First-principles data

With mBJ, we obtain for monoclinic ordered Mg2Si0.25Ge0.75O4 (#6) a calculated band gap of 5.97 eV.
Calculations on the (110) cubic Nb2VMo surface (#225) (slab thickness = 8.9 Å) with BLYP yield a calculated band gap of 0.00 eV.
Calculations on monoclinic BaSrIrAl (#8) with HSE yield a calculated band gap of 0.00 eV.
Calculations on monoclinic ordered In0.25Al0.75P0.75As0.25 (#8) with mTASK yield a calculated band gap of 2.67 eV.
With TM, we obtain for Zr4InSiC2 (P-6m2) a calculated band gap of 0.00 eV.
Calculations on monoclinic ordered In0.6Al0.4P0.6Sb0.4 (#8) with SCAN yield a calculated band gap of 0.00 eV.
With N12, we obtain for the (010) surface of CaMgNi2In4 (Amm2) (10.5 Å film) a calculated band gap of 0.00 eV.
Calculations on cubic TiAuTl (#216) with HSE yield a calculated band gap of 0.57 eV.
Calculations on the (110) surface of Ta3Mo4Cr (P4/mmm) (8.9 Å film) with GGA-PBEsol yield a calculated band gap of 0.00 eV.
Calculations on a (100) thin film of CoCu2Al4 (roughly 12 angstroms thick, using the ordered phase's crystallographic axes, outermost aluminum atoms replaced by tin) with r²SCAN yield a calculated band gap of 0.00 eV.
With HSE, we obtain for a (110) slab of tetragonal RuB (ruthenium monoboride) (#109) (slab thickness = 7.0 Å) a calculated band gap of 0.00 eV.
With HSE, we obtain for monoclinic ordered MgMo0.5W0.5N2 (#12) a calculated band gap of 1.38 eV.
With HSE12s, we obtain for the (110) cubic Rh2ZnGe surface (#225) (slab thickness = 6.3 Å) a calculated band gap of 0.00 eV.
Calculations on orthorhombic ordered In0.6Al0.4P0.6As0.4 (#44) with HSE yield a calculated band gap of 1.65 eV.
Calculations on monoclinic CoPtCu3 (#8) with HSE yield a calculated band gap of 0.00 eV.
Calculations on a (001) slab of cubic TiSe2 (titanium(IV) selenide) (#227) (slab thickness = 12.6 Å) with HSE yield a calculated band gap of 0.24 eV. As measured, bulk TiSe2 (1T, normal state (1x1x1), P-3m1) has a band gap of 0.08 eV (300 K, ARPES).
With HISS, we obtain for the (110) tetragonal yttrium disilicide surface (slab thickness = 5.5 Å) a calculated band gap of 0.00 eV. When bulk YSi2 (phase not stated) is measured, the band gap is 0 eV (metallic, no gap).
Calculations on monoclinic ordered CsCu3STe0.5Se0.5 (#8) with HSE (remark: doubtful: it relaxed to a cell whose proportions differ from the given one's by over 8%) yield a calculated band gap of 2.78 eV.
Calculations on the (110) tetragonal MgFe4Rh5 surface (#123) (slab thickness = 8.4 Å) with GGA-PBEsol yield a calculated band gap of 0.00 eV.
Calculations on the (010) surface of Ga4AlP3Sb2 (Cm) (6.1 Å film) with HSE yield a calculated band gap of 0.79 eV.
Calculations on orthorhombic ZrRhIn (#38) with HSE yield a calculated band gap of 0.00 eV.
Calculations on the (11-20) trigonal HfNbCN surface (#156) (slab thickness = 4.7 Å) with HSE yield a calculated band gap of 0.00 eV.
Calculations on the (110) surface of CsPdBr3 (C2/c) (12.7 Å film) with HSE yield a calculated band gap of 2.41 eV.
Calculations on the (100) tetragonal Mg4AgCu surface (#97) (slab thickness = 6.5 Å) with HSE yield a calculated band gap of 0.00 eV.